Simulation summary

Compound, Space group, Theory, Computed energy band gap [eV], lab value
Cu7CdIn8Te16, "I-4, tetragonal", HSEsol, 0.00, -
CaMg2N2 (calcium magnesium nitride), "P-3m1, trigonal", DFT-r2SCAN, 2.80, "band gap = 3.2 eV (trigonal P-3m1, powder, 300 K, diffuse reflectance)"
AgZn2InTe4, I-42m, DD-r²SCANH with spin-orbit coupling, 1.42, -
Rb3Br2Cl, "P4/mmm, tetragonal", DFT-HSE06, 5.51, -